Simulation summary

InB₅P₆ (space group Amm2) by GFN1-xTB (tight binding) => cell volume per atom 17.6 Å³/atom
wurtzite ZnTe by GLLB-SC => calculated lowest direct bandgap 1.788 eV; vs measured: ZnTe (P63mc): band gap 2.3 eV (nanostructure, micro-photoluminescence of single nanowires at room temperature)
HfVO4 (space group Pc) by r²SCAN => calculated band gap 0.39 eV
SnGeSi₄N₈ (space group Pm), +1% biaxial strain in (001), no Poisson relaxation by GGA-PBE => E(ε) − E(0) 3.121 meV atom⁻¹, half-trace of the in-plane stress tensor (compression negative) 4.277 GPa
Na2H2OTe (space group Pm) by GGA-PBEsol => hole conductivity effective mass (directional harmonic mean) 1.049 m_0
ordered In₀.₂₅Ga₀.₇₅Se (space group P3m1), under biaxial strain of -1% in the (0001) plane by PBEsol+D3 => cell volume per atom 24.3 Å³/atom
ordered Si₂.₂₅Ge₀.₇₅N₄ (space group P1) by WC (remark: doubtful: it includes the strain energy of another functional's geometry) => enthalpy of formation -1.08 eV/atom
CdPbSSe (space group R3m) by MACE-MPA-0 (machine-learned potential) => cell volume per atom 25.2 Å³/atom
BaAg2ZrTe4 (space group Cmm2), at 2 GPa by GGA-PBE (remark: without LO-TO splitting) => highest Γ-point phonon frequency 241 cm^-1
Cs-I by GGA-PBEsol => second-order elastic constant C44 1.46 GPa, Hill-averaged Poisson ratio 0.350; vs measured: C44 1.44 GPa (bcc, single crystal, 280 K), Poisson's ratio 0.295 (bcc, 298 K)
NbN (space group P63mc) by TPSS (remark: doubtful: it includes the strain energy of another functional's geometry) => energy difference ΔE vs. the rock salt (B1) structure 317.1 meV atom⁻¹
Pb₄S₂SeTe (space group Cmmm), ε_[010] = -1%, uniaxial by GGA-PBEsol => a 8.631 Å, length of lattice vector b 12.09 Å, c-axis lattice parameter 4.316 Å, D_calc 8.110 g/cc, mean nearest-neighbour (NN) spacing 2.998 Å, minimum first-shell distance around Se 2.959 Å